Cu9LaSr2 (#12); r²SCAN; lattice constant a: 9.159 Å; unit cell dimension b: 5.291 Å; unit-cell edge length c: 9.050 Å
PbPdF6 (#166); HSE; lattice constant a: 7.344 Å; unit-cell edge length c: 7.030 Å; theoretical density: 6.487 g/cc; mean nearest-neighbor separation: 2.009 Å; mean nearest-neighbour (NN) distance of lead for a coordination number of 12: 2.758 Å
molybdenum diphosphide (MoP2) (#36), substitutional Br impurity at the P site (4-fold site), 1 of 24 replaced; r²SCAN; lattice constant a: 3.184 Å; unit cell dimension b: 11.23 Å; unit-cell edge length c: 5.019 Å; ⟨dNN⟩ at the dopant site: 2.434 Å; change in average atomic volume: 1.379 %
IrTaSi (#62), substitutional Ag impurity at the Ta site, x_Ag = 12.5%; r²SCAN; lattice constant a: 6.392 Å; unit cell dimension b: 3.821 Å; unit-cell edge length c: 7.256 Å; doped-site bond distance d_avg, averaged over the 15 nearest neighbours: 2.972 Å; change in average atomic volume: 0.683 %
Mg3CdSe4 (P-43m), As substituting for Se, 1 in 16; r²SCAN; lattice constant a: 5.998 Å; doped-site bond distance d_avg, averaged over the 4 nearest neighbours: 2.592 Å; change in average atomic volume: 0.293 %
Al3B5P5As3 (#156); r²SCAN; lattice constant a: 3.483 Å; unit-cell edge length c: 23.74 Å
Rh6Ti2B (#225), substitutional Ta impurity at the Ti site, 1 of 8 replaced; r²SCAN; lattice constant a: 7.844 Å; doped-site bond distance d_avg, averaged over the 12 nearest neighbours: 2.771 Å; change in average atomic volume: 0.354 %
BaAs2 (Pc), P substituting for As (site 4 of 6), 1 in 24; r²SCAN; lattice constant a: 6.626 Å; unit cell dimension b: 12.71 Å; unit-cell edge length c: 8.138 Å; doped-site bond distance d_avg, averaged over the 2 nearest neighbours: 2.344 Å; change in average atomic volume: -0.327 %
AuNaC2 (#123); GGA-PBEsol; lattice constant a: 3.717 Å; unit-cell edge length c: 5.185 Å; theoretical density: 5.655 g/cc; mean nearest-neighbor separation: 1.791 Å; mean nearest-neighbour (NN) distance of sodium for a coordination number of 8: 2.701 Å
Ca3Pd9B2Sn (#164); r²SCAN; lattice constant a: 5.826 Å; unit-cell edge length c: 9.095 Å
BaSiSe3 (C2/m), As substituting for Se (3-fold site), 4.17% As; r²SCAN; lattice constant a: 11.56 Å; unit cell dimension b: 9.437 Å; unit-cell edge length c: 5.372 Å; doped-site bond distance d_avg, averaged over the 2 nearest neighbours: 2.366 Å; change in average atomic volume: 0.177 %
Sn2Ca6O (#225), substitutional Mn impurity at the Sn site, 1 of 8 replaced; r²SCAN; lattice constant a: 9.862 Å; doped-site bond distance d_avg, averaged over the 12 nearest neighbours: 3.517 Å; change in average atomic volume: 0.894 %
AgAuF5 (#15), substitutional Zn impurity at the Ag site, 1 of 4 replaced; r²SCAN+D3(BJ); lattice constant a: 6.441 Å; unit cell dimension b: 7.708 Å; unit-cell edge length c: 7.650 Å; doped-site bond distance d_avg, averaged over the 4 nearest neighbours: 1.980 Å; change in average atomic volume: 2.359 %
Sc3Cu (Pnma), Zn substituting for Cu, 1 in 8; r²SCAN; lattice constant a: 6.261 Å; unit cell dimension b: 8.822 Å; unit-cell edge length c: 6.080 Å; doped-site bond distance d_avg, averaged over the 8 nearest neighbours: 2.885 Å; change in average atomic volume: 0.430 %
AlGa4As5 (#82), substitutional Pb impurity at the Al site, 1 of 4 replaced; r²SCAN; lattice constant a: 9.029 Å; unit-cell edge length c: 5.721 Å; doped-site bond distance d_avg, averaged over the 4 nearest neighbours: 2.732 Å; change in average atomic volume: 2.473 %
Rh4NiSi2 (R-3m); r²SCAN; lattice constant a: 4.034 Å; unit-cell edge length c: 19.74 Å
InSbTe3 (#62); r²SCAN+D3(BJ); lattice constant a: 10.89 Å; unit cell dimension b: 4.401 Å; unit-cell edge length c: 14.58 Å; theoretical density: 5.885 g/cc; mean nearest-neighbor separation: 2.774 Å; average layer-to-layer distance: 7.291 Å
H2VSeO5 (#2); rVV10; lattice constant a: 5.864 Å; unit cell dimension b: 6.097 Å; unit-cell edge length c: 6.373 Å
Sc2Pt4AlSi (Amm2), Zn substituting for Pt (next to 2 Al, 4 Pt, 4 Sc and 1 Si), 1 in 24; r²SCAN; lattice constant a: 7.106 Å; unit cell dimension b: 3.596 Å; unit-cell edge length c: 10.09 Å; doped-site bond distance d_avg, averaged over the 11 nearest neighbours: 2.812 Å; change in average atomic volume: 0.020 %
La2Pd6B (R-3m); r²SCAN; lattice constant a: 5.898 Å; unit-cell edge length c: 15.66 Å
CaC6 (#166); r²SCAN; lattice constant a: 4.328 Å; unit-cell edge length c: 13.39 Å; vs measured: a = 4.33, c = 13.57 Å (X-ray diffraction)
MoTa2N3 (#187); r²SCAN; lattice constant a: 2.924 Å; unit-cell edge length c: 8.560 Å
BiIO4 (Pca21), P substituting for O (site 2 of 4), 1 in 16; r²SCAN+D3(BJ); lattice constant a: 5.720 Å; unit cell dimension b: 11.26 Å; unit-cell edge length c: 5.814 Å; ⟨dNN⟩ at the dopant site: 2.458 Å; change in average atomic volume: 5.083 %
Zn2Pd2SrBa (#164), substitutional Mg impurity at the Zn site, 1 of 8 replaced; r²SCAN; lattice constant a: 4.455 Å; unit-cell edge length c: 8.947 Å; doped-site bond distance d_avg, averaged over the 3 nearest neighbours: 2.641 Å; change in average atomic volume: 1.337 %
Zn6SeTe5 (#8), substitutional Hg impurity at the Zn site (site 3 of 6), 1 of 18 replaced; r²SCAN; lattice constant a: 15.91 Å; unit cell dimension b: 4.282 Å; unit-cell edge length c: 10.23 Å; doped-site bond distance d_avg, averaged over the 4 nearest neighbours: 2.765 Å; change in average atomic volume: 1.293 %
lutetium disilicate (Lu2Si2O7) (#12), substitutional Sn impurity at the Lu site, 1 of 6 replaced; HSE; lattice constant a: 6.784 Å; unit cell dimension b: 8.873 Å; unit-cell edge length c: 4.719 Å; doped-site bond distance d_avg, averaged over the 6 nearest neighbours: 2.255 Å; change in average atomic volume: 0.094 %
MgP2 (Pna21); r²SCAN; lattice constant a: 9.848 Å; unit cell dimension b: 5.370 Å; unit-cell edge length c: 5.242 Å
Y2Au3Ga4Al (C222); r²SCAN; lattice constant a: 5.821 Å; unit cell dimension b: 5.851 Å; unit-cell edge length c: 11.28 Å
Al2GaBAs4 (#25); r²SCAN; lattice constant a: 3.833 Å; unit cell dimension b: 7.714 Å; unit-cell edge length c: 5.516 Å
wolframite-type gallium orthotantalate (#13); r²SCAN; lattice constant a: 4.594 Å; unit cell dimension b: 5.575 Å; unit-cell edge length c: 4.966 Å; vs measured: a = 4.593, b = 5.569, c = 4.965 Å (298 K, synchrotron powder XRD, on the paper's own axes)
SnSi5C3Ge3 (Pmm2); r²SCAN; lattice constant a: 3.555 Å; unit cell dimension b: 3.560 Å; unit-cell edge length c: 15.39 Å
α-Ga4GeO8 (#12), substitutional S impurity at the O site (next to 2 Ga and 1 Ge), x_S = 12.5%; HSE; lattice constant a: 12.39 Å; unit cell dimension b: 3.085 Å; unit-cell edge length c: 9.333 Å; doped-site bond distance d_avg, averaged over the 3 nearest neighbours: 2.288 Å; change in average atomic volume: 8.959 %